{"formula": "K2TlVSe4", "sg": "I-42m", "case": "at 0.5 GPa", "xc": "DFT-r2SCAN", "volumetric strain [%]": -2.445}
{"formula": "Ti2Ge", "sg": "P4/nmm", "xc": "DFT-r2SCAN", "c-axis resistivity scaling figure of merit (ρ0λ) [10⁻¹⁶ Ω m²]": 33.28, "energy per atom referenced to the P-62m structure [meV atom⁻¹]": 35.71}
{"formula": "Rb2KTlI4", "sg": "P2/m", "xc": "MACE-MPA-0 (machine-learned potential)", "volume [Å³/atom]": 48.7}
{"formula": "InAlS3", "sg": "R3m", "case": "+2.25% biaxial strain in the (0001) plane, other dimensions held", "xc": "vdW-DF2", "strain energy Es [meV atom⁻¹]": 9.203, "mean in-plane normal stress in the tension-positive convention [GPa]": 2.520}
{"formula": "Na3TaSeS3", "sg": "Cm", "xc": "DFT-PBEsol", "average ε∞": 3.600, "zero-frequency electronic refractive index (directional average)": 1.897}
{"formula": "NaBeSb", "sg": "P63/mmc", "observed": "volume 23.10 Å³/atom (diffraction)", "xc": "MS2", "volume [Å³/atom]": 22.8}
{"formula": "Ta3Te", "sg": "Pm-3n", "xc": "DFT-r2SCAN", "volumetric mass density [g/cc]": 15.20, "average nearest-neighbor distance [Å]": 2.714, "a [Å]": 5.272, "average nearest-neighbor distance at the 14-coordinate Ta site [Å]": 3.063}
{"formula": "Ru3Zn", "sg": "P4/mmm", "xc": "DFT (LDA)", "density of states within about 0.2 eV of the Fermi energy [states/eV per atom]": 1.142, "mean magnitude of the group velocity on the Fermi surface [10⁵ m/s]": 3.808}
{"formula": "ordered Sn0.5Ge0.5", "sg": "P-3m1", "xc": "DFT-r2SCAN", "basal-plane ρλ [10⁻¹⁶ Ω m²]": 46.99, "c-axis resistivity scaling figure of merit (ρ0λ) [10⁻¹⁶ Ω m²]": 103.6}
{"formula": "NbSiP", "sg": "P4/nmm", "xc": "PET-MAD-S 1.6 (machine-learned potential)", "E_form [eV per atom]": -0.73}
{"formula": "chalcopyrite ZnGeP2", "sg": "I-42d", "case": "+1% biaxial strain in the (110) plane, other dimensions held", "observed": "unstrained ZnGeP2 (I-42d): highest zone-centre phonon 399 cm⁻¹ (optical phonon spectroscopy)", "xc": "SevenNet-0 (machine-learned potential)", "remark": "without LO-TO splitting", "ω_max(Γ) [cm-1]": 301}
{"formula": "Si3GeS6Se2", "sg": "P1", "xc": "PET-MAD-S 1.6+D3(BJ) (machine-learned potential)", "E_form [eV per atom]": -0.65}